Computed values

Ga5Al2SbAs6 (R3m), +1% strain applied along the [11-20] axis; GFN1-xTB (tight binding); total energy per atom referenced to zero strain: 0.452 meV/atom; stress along the uniaxial loading direction (positive for tension): 0.651 GPa
tantalum nitride (Ta2N) (P63/mmc); TM; average DOS within approximately ±0.2 eV of the Fermi level: 0.503 states/eV per atom
ordered AgAlS1.5Se0.5 (C2); MGGAC; average electron effective mass: 0.26 m_e
Zn2SeTe (I-42d); BEEF-vdW; harmonic average of the effective mass of holes over crystal directions: 0.207 m_e
B5N2P2As (I-4m2), uniaxial strain ∥ [001]: -3%, transverse dimensions constant; vdW-DF-cx; calculated band gap: 0.20 eV
As3O4I (P4/mmm); GGA-PBEsol; calculated band gap: 0.00 eV
strontium palladium arsenide (Sr3PdAs4) (Immm); r²SCAN; a-axis lattice constant: 4.785 Å; unit-cell edge length b: 5.825 Å; c-axis lattice parameter: 15.65 Å; mass density: 5.092 g cm⁻³; mean nearest-neighbour distance: 2.753 Å
ordered Hf1.5Zr0.25Ti0.25Pd (I4mm); WC (remark: doubtful: it includes the strain energy of another functional's geometry); enthalpy of formation: -0.51 eV per atom
In5Ga2P5As2 (R3m), at 3 GPa; GGA-PBEsol; lowest ω_opt(Γ) (< 0 if imaginary): 28.31 cm-1
β-PbO2 (P42/mnm), (110) in-plane biaxial strain of +1%; PET-MAD-S 1.6+D3(BJ) (machine-learned potential); lowest ω_opt(Γ) (< 0 if imaginary): 56.66 cm-1
wurtzite BeO (P63mc), +5.4% shear deformation between [11-20] and [0001]; HSE; calculated band gap: 9.37 eV [experimental value: unstrained BeO (wurtzite, P63mc): band gap = 10.6 eV]
MgBi2O4 (C2/m); GGA-PBEsol; static εr: 29.0
ordered HfTaSi0.25Ge0.75 (Amm2); MACE-MPA-0 (machine-learned potential); lowest ω_opt(Γ) (< 0 if imaginary): -45.04 cm-1
Ga5Al2As4Sb3 (R3m), -1.5% biaxial strain in (10-10), no Poisson relaxation; HISS; calculated Eg^dir: 0.663 eV; total energy per atom referenced to zero strain: 6.320 meV/atom; mean biaxial stress (tension positive): -2.785 GPa
Ta2Mo2CN (P-3m1); PET-MAD-S 1.6 (machine-learned potential); V/N: 13.1 Å³/atom
Ba-Ni-Ag compound BaNi3Ag2 (P6/mmm); r²SCAN; V/N: 17.8 Å³/atom
AgCd2GaSe3S (Cm); LDA; calculated band gap: 0.30 eV
Ni-Ag-Al compound NiAgAl2 (Fm-3m); HSE (remark: without LO-TO splitting); highest phonon wavenumber at q = 0 (without LO–TO splitting): 273 cm-1
In3Ga5As8 (P3m1); PET-OMat-S (machine-learned potential); average κL at room temperature: 11.43 W/m·K; lattice thermal conductivity perpendicular to the c axis at room temperature: 13.16 W/m·K; c-axis κ_lat at room temperature: 7.957 W/m·K; directionally averaged lattice thermal conductivity at room temperature without isotope scattering: 11.52 W/m·K
indium gallium arsenide (InGa5As6) (P31m), uniaxial strain ∥ [11-20]: +3%, transverse dimensions constant; HSE; calculated band gap: 0.72 eV
ordered BaYAgSe0.5S2.5 (Cm); r²SCAN; enthalpy of formation: -1.89 eV per atom
Zr-Au-Cu-Al compound ZrAuCuAl (F-43m); r²SCAN; lowest ω_opt(Γ) (< 0 if imaginary): 101.6 cm-1
Ti3GeO8 (Pmmm); GGA-PBEsol; mean high-frequency relative permittivity: 6.943; n_avg (long-wavelength limit, mean over directions): 2.635
Sc2CuSi2 (P4/mbm); r²SCAN; phonon-limited in-plane resistivity ρab at room temperature: 35.48 uOhm cm; c-axis resistivity due to electron-phonon scattering at room temperature: 32.61 uOhm cm; electron-phonon mass enhancement parameter λ: 0.371; electron mean free path λ (300 K): 5.261 nm